Simulation summary

Q: What does DFT-LDA give for SnSi$_4$Ge$_5$ (space group I$\bar{4}$m2) (uniaxial strain ∥ [110]: +0.5%)?
A: The cell volume per atom is 21.8 Å³/atom.

Task: estimate the PBE+D3(BJ) result for Sn5S3Se7 (space group Cm) (+2.4% biaxial strain in the (010) plane).
Answer: cell volume per atom 25.7 Å³/atom

Q: What does GGA-PBE give for HfNbSi$_2$O$_8$ (space group P$\bar{4}$m2)?
A: The cell volume per atom is 10.3 Å³/atom.

Q: What does GGA-PBEsol give for CdZnNb$_2$S$_7$ (space group C2) (biaxially strained by +1.5% in the (001) plane)?
A: The cell volume per atom is 23.5 Å³/atom.

Task: estimate the MACE-MPA-0 (machine-learned potential) result for K$_2$O$_6$IBr (space group Cm).
Answer: cell volume per atom 19.4 Å³/atom

Task: estimate the SevenNet-l3i5 (machine-learned potential) result for La$_2$ScTiO$_6$ (space group P4/mmm).
Answer: cell volume per atom 13.0 Å³/atom

Task: estimate the PBE+D3(BJ) result for Mo3ReS5Se3 (space group Pm, #6).
Answer: cell volume per atom 17.9 Å³/atom

Task: estimate the MACE-MPA-0 (machine-learned potential) result for TaNb$_5$N$_6$ (space group P3m1).
Answer: cell volume per atom 12.9 Å³/atom

Q: What does DFT-LDA give for Al$_2$NP (space group R3m)?
A: The cell volume per atom is 14.6 Å³/atom.

Task: estimate the GGA-PBEsol result for FeCoAs$_2$ (space group Pmn2$_1$) (biaxially strained by -2.4% in the (001) plane).
Answer: cell volume per atom 12.5 Å³/atom

Task: estimate the GGA-PBEsol result for Mg$_2$Co$_3$Ni$_3$C$_2$ (space group P$\bar{4}$m2).
Answer: cell volume per atom 10.5 Å³/atom

Task: estimate the DFT-LDA result for Mo$_2$SSe$_2$Te (space group P3m1) (biaxially strained by -1.6% in the (0001) plane).
Answer: cell volume per atom 19.3 Å³/atom

Q: What does SevenNet-l3i5 (machine-learned potential) give for SiTa (space group I$\bar{4}$m2)?
A: The cell volume per atom is 16.9 Å³/atom.

Q: What does GGA-PBEsol give for GeSiCSn (space group Pmm2)?
A: The cell volume per atom is 17.8 Å³/atom.

Experiment gives NaO (P-62m) a volume of 12.48 Å³/atom (diffraction).
Q: What does AM05 give for NaO (space group P$\bar{6}$2m)?
A: The cell volume per atom is 12.7 Å³/atom.

Task: estimate the GGA-PBE result for RuHfSr3O7 (space group I4mm) ((001) plane strained biaxially by -0.8%).
Answer: cell volume per atom 14.1 Å³/atom

Q: What does GGA-PBE give for Sc$_8$P$_3$I$_3$ (space group C2/m) (uniaxial strain ∥ [001]: -1%)?
A: The cell volume per atom is 23.7 Å³/atom.

Task: estimate the GGA-PBE result for HfNb3Si3Ge (space group Pm).
Answer: cell volume per atom 16.3 Å³/atom

Task: estimate the GGA-PBE result for CsSrBr$_3$ (space group P1).
Answer: cell volume per atom 43.8 Å³/atom

In experiments on CoPt (P4/mmm), the volume is 13.34 Å³/atom (diffraction).
Task: estimate the MACE-MPA-0 (machine-learned potential) result for CoPt (space group Pm-3m).
Answer: cell volume per atom 13.7 Å³/atom

Task: estimate the PET-OMAD-S (machine-learned potential) result for TaNbN$_2$ (space group Pm).
Answer: cell volume per atom 11.3 Å³/atom

Task: estimate the PET-OMAD-S (machine-learned potential) result for Mg$_2$Cd$_3$ZnTe$_6$ (space group C222) (uniaxial strain ∥ [100]: +0.5%).
Answer: cell volume per atom 32.9 Å³/atom

Q: What does PET-MAD-S 1.6 (machine-learned potential) give for CdHgZn$_2$S$_4$ (space group Cm) (biaxially strained by -1% in the (100) plane)?
A: The cell volume per atom is 22.2 Å³/atom.

Q: What does PBE+D3(BJ) give for B$_2$NP (space group P$\bar{4}$m2)?
A: The cell volume per atom is 8.6 Å³/atom.